WRu6 (Immm) | PET-OMAD-S (machine-learned potential) | lowest optical phonon frequency at Γ (imaginary shown as negative) 24.15 cm-1
Ag$_{5}$Eu$_{4}$Sr (P4/mmm, No. 123) | DFT-r2SCAN | magnetization M 2.97 μB/atom
AlCu$_{2}$O$_{4}$V (P$\bar{3}$m1, No. 164) | DFT-r2SCAN | mean density of states in a window of roughly ±0.2 eV centred on E$_{F}$ 0.286 states/eV per atom | spin polarisation in the vicinity of the Fermi level 100 % | largest on-site spin moment 1.783 μB
O$_{9}$Pb$_{3}$Sc$_{4}$ (R3, No. 146) | DFT-r2SCAN | directionally averaged hole effective mass (harmonic mean) 1.315 m_0
AsRh$_{6}$Sn$_{3}$Sr (P$\bar{6}$m2, No. 187) | DFT-PBEsol | mean density of states in a window of roughly ±0.4 eV centred on E$_{F}$ 0.442 states/eV per atom
B$_{2}$C$_{8}$HgN$_{8}$ (P$\bar{3}$m1, No. 164) | B3PW91 | computed band gap 6.72 eV
MgTiO$_{3}$ (magnesium titanium trioxide) (R32, No. 155), R32 configuration, 75% heteroatomic pairs | rSCAN (remark: doubtful: it includes the strain energy of another functional's geometry) | ΔE relative to the R$\bar{3}$ ordered structure (25% unlike pairs) 52.87 meV per atom
ordered InTe$_{0.5}$Se$_{0.25}$S$_{0.25}$ (R3m, No. 160) | r²SCAN+D4 | ΔE$_{f}$ -0.55 eV per atom
Al$_{2}$In$_{3}$N$_{4}$Sb (R3m, No. 160), 3 GPa | DFT-r2SCAN | relative volume change -2.568 %
ordered In$_{0.25}$Ga$_{0.75}$P$_{0.25}$As$_{0.5}$Sb$_{0.25}$ (P1, No. 1) | DFT-r2SCAN | average electron effective mass 0.05 m_0
InSc$_{3}$Zn$_{2}$ (P4/mmm, No. 123) | BEEF-vdW | C$_{33}$ 89.25 GPa | C$_{44}$ 64.24 GPa | ν (Hill average) 0.261 | longitudinal wave velocity of the polycrystalline aggregate 4.839 km/s | polycrystalline transverse sound velocity 2.753 km/s | elastic Debye temperature θ$_{D}$ 334.4 K
Ge$_{2}$Te (Cmcm, No. 63), constrained to the Si$_{2}$Te lattice | HSE12s | computed band gap 0.00 eV
fluorite-type nickel disilicide, -1.5% isotropic strain within the (001) plane | SevenNet-l3i5 (machine-learned potential) | strain energy E$_{s}$ 1.070 meV per atom | average in-plane stress (tensile positive) -0.828 GPa
Co$_{3}$NiRu$_{2}$ (Pm, No. 6), 4.5 GPa | optPBE-vdW | mean density of states in a window of roughly ±0.4 eV centred on E$_{F}$ 1.318 states/eV per atom | spin polarisation in the vicinity of the Fermi level -12.85 % | largest on-site spin moment 1.624 μB
CoHfMnSn (F$\bar{4}$3m, No. 216) | DFT-HSE06 | V/N 14.8 A^3/atom
Ni$_{2}$SSe$_{2}$ (R$\bar{3}$m, No. 166) | DFT (LDA) | V/N 15.3 A^3/atom
Tl2MnFCl3 (Immm) | CHGNet 0.3.0 (machine-learned potential) (remark: not the ground state; without LO-TO splitting) | highest optical phonon frequency at Γ 348 cm-1
FeNi$_{6}$W (P4/mmm, No. 123), 10 GPa | DFT-PBEsol | relative volume change -3.713 %
N$_{2}$Se$_{2}$Sr$_{5}$ (C2/m, No. 12) | DFT-HSE06 | computed band gap 1.54 eV
AgCu$_{4}$Nb (F$\bar{4}$3m, No. 216) | DFT-HSE06 | mean density of states in a window of roughly ±0.2 eV centred on E$_{F}$ 0.338 states/eV per atom | isotropic shear modulus μ (Hill approximation) 68.58 GPa | VRH Young's modulus 178.4 GPa | C$_{11}$ 226.1 GPa | C$_{12}$ 111.0 GPa | C$_{44}$ 77.10 GPa
CuGeSr$_{2}$ (R3m, No. 160) | DFT-PBEsol (remark: doubtful: differences from other cells or methods may come from unequal k-meshes, smearings or other settings) | isotropic shear modulus μ (Hill approximation) 10.93 GPa | VRH Young's modulus 28.20 GPa | C$_{11}$ 56.18 GPa | C$_{12}$ 9.28 GPa | C$_{13}$ 9.56 GPa | C$_{33}$ 36.27 GPa
KMnCl3 (Pm-3m) | DFT-HSE06 | computed band gap 5.41 eV
Co$_{6}$Ge$_{4}$Pt (P3m1, No. 156) | MVS | mean density of states in a window of roughly ±0.4 eV centred on E$_{F}$ 0.992 states/eV per atom | spin polarisation in the vicinity of the Fermi level -63.60 % | largest on-site spin moment 1.930 μB
Rh$_{3}$W (P6$_{3}$/mmc, No. 194) | DFT (LDA) | V/N 13.6 A^3/atom; vs measured: volume 14.00 Å³/atom (diffraction)
ZnO (zinc monoxide) (R3m, No. 160), -2% isotropic strain within the (10$\bar{1}$0) plane | DFT-PBEsol | V/N 11.6 A^3/atom; vs measured: unstrained ZnO (P63mc): volume 11.90 Å³/atom (298 K, diffraction)
SnGeIn2O5 (P3m1) | rev-vdW-DF2 (remark: doubtful: the gap is so narrow that the bands may be inverted) | average electron effective mass 0.16 m_0
C4H12AgN2O6 (C2/c) | r²SCAN+D3(BJ) | lowest optical phonon frequency at Γ (imaginary shown as negative) 50.73 cm-1
Ca$_{3}$MnN$_{3}$ (Cmcm, No. 63) | DFT-PBEsol (remark: not the ground state) | computed band gap 0.00 eV
C$_{7}$H$_{10}$O$_{5}$ (P1, No. 1) | BEEF-vdW (remark: doubtful) | average electron effective mass 5.73 m_0
Cu$_{4}$GaY$_{5}$ (P4/mmm, No. 123), 4 GPa | DFT-r2SCAN | lattice parameter a 3.425 Å | c-axis lattice parameter 17.18 Å | volumetric mass density 6.332 g/cm3 | average nearest-neighbour interatomic distance 2.959 Å | minimum first-shell distance around Y 2.946 Å | maximum first-shell bond length around yttrium 3.620 Å
Sb$_{4}$Te$_{3}$ (R$\bar{3}$m, No. 166), [0001] axis strained by +2.4%, remaining dimensions unchanged | SCAN+rVV10 | strain energy E$_{s}$ 1.991 meV per atom | axial stress under uniaxial loading (tensile positive) 0.773 GPa
Hg$_{7}$S$_{6}$Te (R$\bar{3}$m, No. 166) | DFT-r2SCAN | mean density of states in a window of roughly ±0.4 eV centred on E$_{F}$ 0.373 states/eV per atom